Simulation summary

Within PBE, Eu5O5Br3 [P3m1, No. 156] is found to have a largest atomic moment of 6.37 μB, a magnetisation of 1.33 T, a size of the spin polarisation at Fermi level of 100 % and a lead of parallel spins over the best other order of 2 meV per magnetic atom.
Co8H [R-3m, No. 166] was studied in r2SCAN, where its largest atomic moment equals 1.97 μB, its magnetisation equals 0.00 T, its size of the spin polarisation at Fermi level equals 0.0 % and its lead of parallel spins over the best other order equals -12 meV per magnetic atom.
ScFeO3 [Pnma, No. 62] was studied in r²SCAN+U, where its largest atomic moment equals 3.83 μB, its magnetisation equals 0.00 T and its lead of parallel spins over the best other order equals -184 meV per magnetic atom. Measurements on ScFeO3 (R3c) find an ordered moment of 3.71 μB (for Fe, 5 K, neutron powder diffraction).
Within r2SCAN, PdMn2 [I4/mmm, No. 139] is found to have a largest atomic moment of 3.97 μB, a magnetisation of 0.00 T, a size of the spin polarisation at Fermi level of 0.0 % and a lead of parallel spins over the best other order of -269 meV per magnetic atom.